DFT results

Task: estimate the r²SCAN result for ordered Hf0.8Zr0.2N in I4/m (-0.8% biaxial strain in the (001) plane).
Answer: lattice parameter along the a axis 7.099 angstrom, unit-cell edge length c 4.544 angstrom, mass density 12.69 g/cm^3, average nearest-neighbor distance ⟨dNN⟩ 2.225 angstrom, min. N–1NN distance 2.215 angstrom and longest N bond length in the first coordination shell 2.291 angstrom

Q: What does LDA give for TaSe2 in P6_3/mmc (+0.75% biaxial strain in the (0001) plane)?
A: The computed band gap is 0.00 eV.
Measurements on unstrained TaSe2 (P63/mmc) find a band gap of 0 eV (a metal, no gap).

Q: What does r²SCAN give for TaTiCN in P4/mmm (+5.4% shear strain between [001] and [100])?
A: The average nearest-neighbor distance ⟨dNN⟩ is 2.179 angstrom, the min. C–1NN distance is 2.179 angstrom and the longest C bond length in the first coordination shell is 2.189 angstrom.

Task: estimate the r²SCAN result for ordered Si0.5Ge0.5O2 in P1 (at 2 GPa).
Answer: volume per atom 16.0 Å³/atom

Task: estimate the MACE-MPA-0+D3(BJ) (machine-learned potential) result for spinel CdGa2O4 in Fd-3m.
Answer: formation energy from the elements -1.86 eV/atom
Measurements on it find a formation enthalpy of -324.1 kcal/mol (298 K).

Task: estimate the PBE result for Hf5TiN6 in P4/mmm (-1% uniaxial strain along [100]).
Answer: N(E) within ~0.4 eV of EF 0.331 states/eV per atom

Q: What does PBEsol give for CuAu-ordered Ga2SbAs in P-4m2?
A: The mass density is 5.451 g/cm^3, the average nearest-neighbor distance ⟨dNN⟩ is 2.524 angstrom, the lattice parameter along the a axis is 4.167 angstrom, the unit-cell edge length c is 5.896 angstrom and the mean Sb-site bond distance (CN = 4) is 2.613 angstrom.

Task: estimate the PBE result for La5YO9 in R3 (+3.6% biaxial strain in the (0001) plane, other dimensions held).
Answer: me* 1.24 mₑ

Q: What does PBE give for MgCo6Ge3Si3 in P-6m2 (+2.4% biaxial strain in the (0001) plane, other dimensions held)?
A: The average nearest-neighbor distance ⟨dNN⟩ is 2.396 angstrom, the min. Ge–1NN distance is 2.430 angstrom and the longest Ge bond length in the first coordination shell is 2.650 angstrom.

Q: What does PBE give for Nb3Mo in Fm-3m?
A: The N(E) within ~0.2 eV of EF is 1.096 states/eV per atom and the average Fermi velocity is 5.687 10⁵ m/s.

Q: What does PBE give for Al2NAs in P3m1 (on the lattice of Al2NP)?
A: The average nearest-neighbor distance ⟨dNN⟩ is 2.025 angstrom and the mean As-site bond distance (CN = 4) is 2.330 angstrom.

Q: What does RPBE give for TiSiO4 in C222_1 (on the lattice of GeSiO4)?
A: The hole conductivity effective mass (directional harmonic mean) is 3.106 mₑ.

Task: estimate the PET-OMAD-S (machine-learned potential) result for AlBNAs in R3m (remark: without LO-TO splitting).
Answer: maximum zone-center phonon frequency (no LO-TO splitting) 848 cm^-1

Q: What does r²SCAN give for Ti3AlGe in Pm-3m?
A: The computed band gap is 0.00 eV.

Q: What does PBEsol give for Hf3Si3N8 in R3 (+1.12% shear strain between [0001] and [1-100])?
A: The hole conductivity effective mass (directional harmonic mean) is 1.525 mₑ, the strain energy Es is 0.322 meV atom⁻¹ and the τ_shear is 0.803 GPa.

Q: What does r²SCAN give for ordered LuSe0.75S0.25 in Pm-3m?
A: The volume per atom is 21.3 Å³/atom.

Task: estimate the SevenNet-0 (machine-learned potential) result for ordered Sn0.25Si0.75O2 in C2.
Answer: lowest optical phonon frequency at Γ (imaginary shown as negative) 66.97 cm^-1

Task: estimate the SevenNet-0 (machine-learned potential) result for ZrWC2 in P-6m2.
Answer: bulk elastic modulus 259 GPa

Task: estimate the PET-OMat-S (machine-learned potential) result for In2PSb in R3m.
Answer: lowest optical phonon frequency at Γ (imaginary shown as negative) 37.70 cm^-1

Task: estimate the r²SCAN+rVV10 result for Mo6CoAg in Pm-3.
Answer: net magnetic moment μ 0.30 μB/atom

Q: What does LAK give for Hf2TaC2N in P-3m1?
A: The N(E) within ~0.2 eV of EF is 0.226 states/eV per atom.

Q: What does HSE06@PBE give for HfSnO4 in P-3m1 (+2% biaxial strain in the (0001) plane, other dimensions held)?
A: The computed band gap is 3.23 eV.

Q: What does WC give for Cs3Sb in P6_3/mmc?
A: The computed band gap is 0.00 eV.
Experimentally, Cs3Sb (phase not stated) has a band gap of 1.6 eV (direct).

Q: What does PBEsol give for Hf4Ti3N7 in R-3m (+4.5% uniaxial strain along [0001])?
A: The volume per atom is 10.7 Å³/atom.

Q: What does MACE-MPA-0 (machine-learned potential) give for Pb2GaSbO6 in P4/mmm?
A: The lowest optical phonon frequency at Γ (imaginary shown as negative) is -66.08 cm^-1.

Q: What does LDA give for TaTe4 in P4/mcc?
A: The lowest optical phonon frequency at Γ (imaginary shown as negative) is 72.52 cm^-1.

Task: estimate the PBE result for Nd2O2Se in P-3m1 (+1% biaxial strain in the (0001) plane).
Answer: computed band gap 0.00 eV

Task: estimate the PBEsol result for Ca2CuO2Cl2 in I4/mmm (+2.4% biaxial strain in the (001) plane, other dimensions held).
Answer: N(E) within ~0.2 eV of EF 0.143 states/eV per atom, strain energy Es 12.69 meV atom⁻¹ and ⟨σ∥⟩ (tension positive) 5.342 GPa

Q: What does PBEsol give for Sn3SiSe8 in C2/m?
A: The mass density is 5.757 g/cm^3, the average nearest-neighbor distance ⟨dNN⟩ is 2.553 angstrom, the lattice parameter along the a axis is 12.14 angstrom, the lattice parameter b is 7.698 angstrom, the unit-cell edge length c is 6.273 angstrom and the β angle of the conventional unit cell is 91.24 °.

Task: estimate the SevenNet-l3i5 (machine-learned potential) result for TiMo3 in Cmmm.
Answer: bulk elastic modulus 219 GPa

Q: What does r²SCAN give for 51R-SiC (+1.5% uniaxial strain along [0001])?
A: The strain energy Es is 4.025 meV atom⁻¹ and the σ (uniaxial, tension positive) is 8.250 GPa.

Task: estimate the LDA result for VPtTe4 in P2/m.
Answer: N(E) within ~0.2 eV of EF 0.658 states/eV per atom, near-EF spin polarization 47.53 % and largest local magnetic moment (spin contribution) 1.417 Bohr magnetons